First-principles data

Crystal; Space group; Functional; Remark; Result; experiment
RhFeLiO4; No. 74; r2SCAN+U; -; "max. atomic moment 3.64 μ_B; magnetization 0.65 T; absolute DOS spin polarization at E_F 100 %; FM stabilisation energy against the most favourable competing order 30.5 meV per magnetic atom"; -
Al3AuGd; No. 123; DFT (r2SCAN); the magnetic order is undecided; "max. atomic moment 7.15 μ_B; magnetization 0.00 T; absolute DOS spin polarization at E_F 2 %; FM stabilisation energy against the most favourable competing order -5 meV per magnetic atom"; -
Mn2MgP2; No. 164; r2SCAN+rVV10; -; "max. atomic moment 3.74 μ_B; magnetization 0.00 T; FM stabilisation energy against the most favourable competing order -456 meV per magnetic atom"; -
TaGdC2; No. 166; DFT (r2SCAN); -; "max. atomic moment 6.92 μ_B; magnetization 0.00 T; absolute DOS spin polarization at E_F 0.0 %; FM stabilisation energy against the most favourable competing order -3 meV per magnetic atom"; -
Mn2CrBrCl5; P1; r2SCAN+U+rVV10; the magnetic order is undecided; "max. atomic moment 4.46 μ_B; magnetization 0.00 T; FM stabilisation energy against the most favourable competing order -4 meV per magnetic atom"; -
TiNaCl3; No. 62; r2SCAN+U+rVV10; -; "max. atomic moment 1.58 μ_B; magnetization 0.21 T; FM stabilisation energy against the most favourable competing order 2 meV per magnetic atom"; -
CrCoCsSe2; No. 119; DFT (r2SCAN); -; "max. atomic moment 3.48 μ_B; magnetization 0.19 T; absolute DOS spin polarization at E_F 100 %"; -
Fe(OH)3; R3c; r2SCAN+U; -; "max. atomic moment 4.01 μ_B; magnetization 0.00 T; FM stabilisation energy against the most favourable competing order -164.7 meV per magnetic atom"; -
CoCrO(PO4); P4122; r2SCAN+U; -; "max. atomic moment 2.62 μ_B; magnetization 0.00 T; FM stabilisation energy against the most favourable competing order -15 meV per magnetic atom"; -
MoWBr6; No. 162; r2SCAN+U+rVV10; -; "max. atomic moment 2.23 μ_B; magnetization 0.00 T; FM stabilisation energy against the most favourable competing order -167 meV per magnetic atom"; -
RhOCl2; P42/mcm; r2SCAN+rVV10; -; "max. atomic moment 0.89 μ_B; magnetization 0.00 T; absolute DOS spin polarization at E_F 0.0 %; FM stabilisation energy against the most favourable competing order -10 meV per magnetic atom"; -
Ru2CrSi; Fm-3m; DFT-PBE; -; "max. atomic moment 2.05 μ_B; magnetization 0.00 T; FM stabilisation energy against the most favourable competing order -66 meV per magnetic atom"; -
Co2Y3Se2; No. 166; DFT (LDA); the magnetic order is undecided; "max. atomic moment 0.29 μ_B; magnetization 0.04 T; absolute DOS spin polarization at E_F 65 %; FM stabilisation energy against the most favourable competing order 0.0 meV per magnetic atom"; -
Co6H; No. 12; DFT (r2SCAN); -; "max. atomic moment 1.84 μ_B; magnetization 1.89 T; absolute DOS spin polarization at E_F 64 %; FM stabilisation energy against the most favourable competing order 212 meV per magnetic atom"; -
NiFeO5As; No. 15; r2SCAN+U; -; "max. atomic moment 3.98 μ_B; magnetization 0.00 T; FM stabilisation energy against the most favourable competing order -57.6 meV per magnetic atom"; -
BeNi3U2; No. 194; DFT (r2SCAN); -; "max. atomic moment 1.40 μ_B; magnetization 0.00 T; absolute DOS spin polarization at E_F 0.0 %; FM stabilisation energy against the most favourable competing order -12 meV per magnetic atom"; -
ReCr2O6; No. 136; r2SCAN+U; -; "max. atomic moment 2.44 μ_B; magnetization 0.88 T; FM stabilisation energy against the most favourable competing order 7.1 meV per magnetic atom"; ordered moment = 1.63 μB (for Cr, 2 K, neutron powder diffraction)
AuLaSi; No. 187; DFT (r2SCAN); the magnetic order is undecided; "max. atomic moment 0.05 μ_B; magnetization 0.03 T; absolute DOS spin polarization at E_F 20 %"; -
VMnF6; No. 14; DFT (r2SCAN); -; "max. atomic moment 4.05 μ_B; magnetization 0.66 T; FM stabilisation energy against the most favourable competing order 7 meV per magnetic atom"; -
HgHo3; No. 194; DFT (r2SCAN); "4f moments left out; the magnetic order is undecided"; "max. atomic moment 0.21 μ_B; magnetization 0.10 T; absolute DOS spin polarization at E_F 49 %; FM stabilisation energy against the most favourable competing order 0.0 meV per magnetic atom"; -
UPt2GaSi; P4/nmm; DFT (r2SCAN); -; "max. atomic moment 2.53 μ_B; magnetization 0.00 T; absolute DOS spin polarization at E_F 0.0 %; FM stabilisation energy against the most favourable competing order -46 meV per magnetic atom"; -
Mn3Zn2CuO8; No. 2; DFT (r2SCAN); the magnetic order is undecided; "max. atomic moment 3.26 μ_B; magnetization 0.16 T; FM stabilisation energy against the most favourable competing order -21 meV per magnetic atom"; -
FeCo2Be; P4/mmm; DFT (r2SCAN); -; "max. atomic moment 2.96 μ_B; magnetization 0.00 T; absolute DOS spin polarization at E_F 0.0 %; FM stabilisation energy against the most favourable competing order -7 meV per magnetic atom"; -
FeBF5; No. 85; r2SCAN+U; -; "max. atomic moment 3.40 μ_B; magnetization 0.00 T; FM stabilisation energy against the most favourable competing order -19 meV per magnetic atom"; -
MnLaSbO6; No. 149; r2SCAN+U; -; "max. atomic moment 2.63 μ_B; magnetization 0.00 T; FM stabilisation energy against the most favourable competing order -2 meV per magnetic atom"; -
Mn2K3P2F; No. 44; DFT (r2SCAN); -; "max. atomic moment 3.85 μ_B; magnetization 0.00 T; FM stabilisation energy against the most favourable competing order -480 meV per magnetic atom"; -
Ra3N2(CN2)2; C2/m; DFT (r2SCAN); -; "max. atomic moment 0.25 μ_B; magnetization 0.00 T"; -
FeCa4O5; No. 12; PBE+U; -; "max. atomic moment 3.44 μ_B; magnetization 0.00 T; FM stabilisation energy against the most favourable competing order -16 meV per magnetic atom"; -
FeOBr; Pmmn; r2SCAN+rVV10; -; "max. atomic moment 3.70 μ_B; magnetization 0.00 T; FM stabilisation energy against the most favourable competing order -177 meV per magnetic atom"; -
TcAgCl6; No. 148; r2SCAN+rVV10; -; "max. atomic moment 1.62 μ_B; magnetization 0.13 T; absolute DOS spin polarization at E_F 100 %; FM stabilisation energy against the most favourable competing order 12 meV per magnetic atom"; -
Ta4NiTe4; No. 83; r2SCAN+rVV10; the magnetic order is undecided; "max. atomic moment 0.26 μ_B; magnetization 0.02 T; absolute DOS spin polarization at E_F 1 %"; -
patrónite (VS4); -; r2SCAN+D4; -; "max. atomic moment 0.96 μ_B; magnetization 0.00 T; FM stabilisation energy against the most favourable competing order -119 meV per magnetic atom"; -